Calculated properties

At the rMS-RPBEl level, V3Si2 (space group No. 127) shows a volume of 13 Å³ per atom.
At the vdW-DF3-opt1 level, ordered CaIn0.5Ga0.5N (space group No. 99) (at 6 GPa) shows a volume of 16 Å³ per atom.
According to r²SCAN, CsCl-type CoSi (space group No. 221) (under biaxial strain of -1.5% in the (001) plane) has a volume of 10 Å³ per atom.
At the rVV10 level, WSCl4 (space group No. 2) shows a volume of 26 Å³ per atom. In experiments on WSCl4 (P-1), the volume is 26.27 Å³/atom (diffraction).